Calculated properties

InTaSe4 (P-6m2) (at 0.5 GPa) was studied in optB88-vdW, where its volume equals 23.9 Å³/atom. Within GFN1-xTB (tight binding), monoclinic Al3GaP3As (Cm) (-1% biaxial strain parallel to (001)) is found to have a volume of 21.4 Å³/atom. RbFeF4 (P4/mmm) (+1% biaxial strain in the (001) plane) was studied in DFT (r2SCAN), where its volume equals 16.3 Å³/atom. In the lab, unstrained RbFeF4 (Pbcm) shows a volume of 15.10 Å³/atom (diffraction). HfZrTi2Nb2N6 (P3m1) (+1.2% biaxial strain in the (0001) plane) was studied in MACE-MPA-0 (machine-learned potential), where its volume equals 11.0 Å³/atom.